Computed values

tetragonal Nb2MoRu9 in P4/mmm by DFT-r2SCAN → energy of formation -0.11 eV/atom
Cd2SnZnO4 in P4mm by r²SCAN+D3(BJ) → energy of formation -1.13 eV/atom
tetragonal SrZnVO4 in I4mm by DFT-r2SCAN (remark: doubtful: it includes the strain energy of another functional's geometry) → energy of formation -2.29 eV/atom
tetragonal Hg4MgSeTe4 in I-4 by DFT-PBEsol → energy of formation -0.30 eV/atom
19H-SiC in P3m1 by LAK (remark: doubtful: it includes the strain energy of another functional's geometry) → energy of formation -0.30 eV/atom; vs experiment: SiC (cubic, beta, F-43m): formation enthalpy -65.3 kJ/mol (298.15 K)
orthorhombic PtNiSi in Amm2 by DFT (LDA) (remark: doubtful: it includes the strain energy of another functional's geometry) → energy of formation -0.63 eV/atom
Li4Tl2CSe in R-3m by LAK (remark: doubtful: it includes the strain energy of another functional's geometry) → energy of formation 0.08 eV/atom
tetragonal La2FeAlO6 in P4/mmm by DFT-PBE → energy of formation -2.76 eV/atom
rhombohedral PbSnTe3 in R3m by DFT (LDA) (remark: doubtful: it includes the strain energy of another functional's geometry) → energy of formation -0.17 eV/atom
tetragonal TlCrTe2 in P4/mmm by PET-OMat-S (machine-learned potential) (remark: doubtful: it relaxed to a cell whose proportions differ from the given one's by over 8%) → energy of formation 0.26 eV/atom
tetragonal SrNiAu2As in P4/nmm by DFT-PBE → energy of formation -0.46 eV/atom
rhombohedral copper antimony ditelluride (CuSbTe2) in R3m by DFT-PBE → energy of formation 0.08 eV/atom
rhombohedral Ti4VN5 in R-3m by DFT (LDA) (remark: doubtful: it includes the strain energy of another functional's geometry) → energy of formation -2.26 eV/atom
hexagonal Pt6SnGeSi in P-6 by DFT-PBE → energy of formation -0.42 eV/atom
tetragonal Ag2AlInTe4 in I-4 by DFT-r2SCAN → energy of formation -0.41 eV/atom
trigonal TiVI6 in P-31m by DFT (LDA) (remark: doubtful: it includes the strain energy of another functional's geometry) → energy of formation -1.01 eV/atom
Mn2OTe in P3m1 by RPBE → energy of formation -0.48 eV/atom
orthorhombic PrNiGe in Pnma by DFT-PBE → energy of formation -0.68 eV/atom
tetragonal PbCaSn2O6 in P4/mmm by rev-vdW-DF2 (remark: doubtful: it includes the strain energy of another functional's geometry) → energy of formation -1.91 eV/atom
tetragonal GdRu2Pb2 in I4/mmm by PET-OMat-S (machine-learned potential) → energy of formation 0.21 eV/atom
rhombohedral Ge6SiC3 in R3m by rev-vdW-DF2 → energy of formation 0.36 eV/atom
CaCdPb in P-62m by revPBE (remark: doubtful: it includes the strain energy of another functional's geometry) → energy of formation -0.33 eV/atom
trigonal CrWHfN3 in P3m1 by PET-OMat-S (machine-learned potential) (remark: not the ground state) → energy of formation -0.70 eV/atom
cubic ordered Sn0.5Si0.5O2 in F-43m by DFT-PBE → energy of formation -1.97 eV/atom
tetragonal Hf2CuZnSi4 in P-4m2 by DFT-PBE (remark: doubtful: it includes the strain energy of another functional's geometry) → energy of formation -0.44 eV/atom
tetragonal Ba3ZrTi2O9 in P4/mmm by DFT-r2SCAN (remark: doubtful: it includes the strain energy of another functional's geometry) → energy of formation -3.45 eV/atom
rhombohedral Rb2CdSe2O6 in R-3m by DFT-PBE → energy of formation -1.28 eV/atom
InSb3Se6 in R3m by PBE+D3(BJ) → energy of formation -0.33 eV/atom
rhombohedral As2FeAlO6 in R3m by DFT-PBEsol → energy of formation -1.63 eV/atom
hexagonal HfCrN2 in P-6m2 by RPBE → energy of formation -0.65 eV/atom
β-diniobium nitride by DFT-PBEsol (remark: doubtful) → energy of formation -1.10 eV/atom; vs experiment: formation enthalpy -255.6 kJ/mol (298.15 K, combustion bomb calorimetry)
rhombohedral PtCo3Si4 in R3 by DFT-PBEsol → energy of formation -0.62 eV/atom